Calculated properties

Q: What does BLYP give for Ru2Ir9Co (P4/mmm, tetragonal) (P = 3 GPa)?
A: The DOS near EF (about ±0.4 eV) is 1.032 states/eV per atom, the DOS spin polarization near EF is -1.01 % and the maximum spin magnetic moment on a single atom is 0.611 μ_B.

Task: estimate the r²SCAN+D4 result for MgO2 (Pa-3).
Answer: electron effective mass 2.01 m_e

Experimentally, unstrained TaMoN (P4/nmm) has a volume of 12.34 Å³/atom (diffraction).
Task: estimate the PET-OMAD-S (machine-learned potential) result for TaMoN (P4/nmm, tetragonal) (-1% strain applied along the [001] axis).
Answer: volume 12.1 Å3/atom

Task: estimate the PET-OMAD-S (machine-learned potential) result for AuRhSe2 (P6_3/mmc, hexagonal) (+4.5% [0001]/[11-20] shear strain).
Answer: energy relative to the unstrained structure 2.262 meV per atom and shear stress σs 0.713 GPa

Task: estimate the PBEsol result for Pt3PdCo4 (P4mm, tetragonal) (remark: doubtful).
Answer: magnetocrystalline anisotropy energy (MAE, easy axis positive) 0.315 meV per atom and magneto-crystalline anisotropy energy (MAE) per volume (positive values favour an easy axis) 3.939 MJ/m³

Task: estimate the r²SCAN result for Ta3NbSn2S12 (P1).
Answer: mh* (harmonic average over directions) 0.830 m_e

Q: What does r²SCAN give for VWB4 (Pmmm, orthorhombic) (uniaxial [100] strain of +2%, laterally clamped)?
A: The mean distance to the closest neighbouring atom is 1.942 Å, the minimum first-shell distance around W is 2.360 Å and the largest W–ligand distance in the first coordination shell is 2.374 Å.

Task: estimate the r²SCAN result for Si2GeSn (P2/m) (+1.5% biaxial strain in the (010) plane).
Answer: largest Ge–ligand distance in the first coordination shell 2.576 Å and strain perpendicular to the (010) plane -0.784 %

Task: estimate the HSE06+D3 result for carbon dioxide (P4_2/mnm, tetragonal) (remark: doubtful: two programs disagree under rVV10).
Answer: a 4.339 Å

Q: What does PBEsol+DMFT give for TaRh2 (Cmcm, orthorhombic)?
A: The theoretical VBM–CBM gap is 0.00 eV.

Q: What does WC give for MoCo (Pm-3m, cubic) (at the lattice parameters of TiCo)?
A: The net magnetic moment μ is 0.99 μB/atom.

Task: estimate the HSE06 result for NaBaTiBiO6 (F-43m, cubic) ((001) plane strained biaxially by +1%, remaining dimensions unchanged).
Answer: energy relative to the unstrained structure 2.751 meV per atom and mean in-plane stress (negative in compression) 3.796 GPa

Task: estimate the r²SCAN+rVV10 result for HfSnPt2S8 (P2/m, monoclinic) (at the lattice parameters of TiSnPt2S8).
Answer: compression modulus 54 GPa

Q: What does SOGGA give for SnSSe (P2, monoclinic) (remark: doubtful: it includes the strain energy of another functional's geometry)?
A: The E_form is -0.26 eV atom⁻¹.

Task: estimate the optB88-vdW result for Sr2CoO2Cl2 (I4/mmm).
Answer: DOS near EF (about ±0.2 eV) 0.476 states/eV per atom, DOS spin polarization near EF -81.23 % and maximum spin magnetic moment on a single atom 2.001 μ_B

Q: What does r²SCAN give for Ta2Ir (I4/mmm, tetragonal)?
A: The volume is 16.8 Å3/atom.

Q: What does r²SCAN give for TaAu3 (Pmmn)?
A: The volumetric mass density is 18.58 g/cm³, the mean distance to the closest neighbouring atom is 2.787 Å, the a is 4.716 Å, the unit-cell edge length b is 6.092 Å, the c-axis lattice parameter is 4.802 Å and the Au-site bond length averaged over the 12 nearest neighbours is 2.906 Å.

Task: estimate the r²SCAN result for Fe5Co2Ni5 (C2/m, monoclinic).
Answer: theoretical VBM–CBM gap 0.00 eV

Q: What does HSEsol give for ordered Al0.75Ga0.25SF (P3m1, trigonal)?
A: The electron effective mass is 0.35 m_e.

Task: estimate the PBEsol result for B20 chromium monogermanide (P2_13, cubic) (P = 6 GPa).
Answer: DOS near EF (about ±0.2 eV) 0.997 states/eV per atom, DOS spin polarization near EF 20.69 % and maximum spin magnetic moment on a single atom 0.607 μ_B

Q: What does vdW-DF-C09 give for CuMoF6 (R-3, rhombohedral)?
A: The net magnetic moment μ is 0.12 μB/atom.

Task: estimate the PBEsol result for Na2FeBr4 (Cmmm, orthorhombic) (uud spin arrangement).
Answer: maximum spin magnetic moment on a single atom 3.453 μ_B

Q: What does rVV10 give for C8H9NSe (P-1, triclinic) (P = 0.5 GPa)?
A: The lowest q = 0 optical phonon frequency ν_opt (minus sign if imaginary) is 50.51 1/cm.

In experiments on unstrained SiS2 (Ibam), the volume is 24.65 Å³/atom (diffraction).
Q: What does r²SCAN+D3(BJ) give for orthorhombic SiS2 (Ibam) (-4.5% biaxial strain in the (010) plane)?
A: The volume is 23.0 Å3/atom.

Q: What does HSE03 give for Ti4IrNi3 (R-3m, rhombohedral) (under biaxial strain of -0.8% in the (0001) plane)?
A: The DOS near EF (about ±0.2 eV) is 0.871 states/eV per atom, the energy relative to the unstrained structure is 1.050 meV per atom and the mean in-plane stress (negative in compression) is -1.650 GPa.

Task: estimate the r²SCAN+D3(BJ) result for ordered Hf0.5Zr0.5S3 (Pm, monoclinic).
Answer: volume 20.5 Å3/atom

Q: What does r²SCAN give for Sr2Zn3Al5 (P-4m2, tetragonal) ((110) plane strained biaxially by +3%, remaining dimensions unchanged)?
A: The theoretical VBM–CBM gap is 0.00 eV.

Task: estimate the PBEsol result for Mg4Ge3Se5Te2 (R3m, rhombohedral) (under biaxial strain of -3% in the (0001) plane).
Answer: mh* (harmonic average over directions) 0.426 m_e, energy relative to the unstrained structure 15.13 meV per atom and mean in-plane stress (negative in compression) -3.713 GPa

Q: What does SOGGA11 give for Ni4AgSn2Sb (I4/mmm, tetragonal) (at the lattice parameters of Ni4InSn2Sb)?
A: The DOS near EF (about ±0.2 eV) is 0.785 states/eV per atom.

As measured, unstrained SnSe (Pnma) has a band gap of 0.9 eV (approximate).
Q: What does AM05 give for rock-salt stannous selenide (under biaxial strain of +2.25% in the (111) plane)?
A: The theoretical VBM–CBM gap is 0.00 eV.

Task: estimate the MS0 result for BaSrCaLaTe4 (P2/m) (remark: doubtful: it includes the strain energy of another functional's geometry).
Answer: E_form -1.77 eV atom⁻¹

As measured, MgS (Fm-3m) has a formation enthalpy of -347 kJ/mol, or -1.8 eV/atom (298 K).
Task: estimate the PBEsol result for zinc-blende magnesium monosulfide.
Answer: E_form -1.41 eV atom⁻¹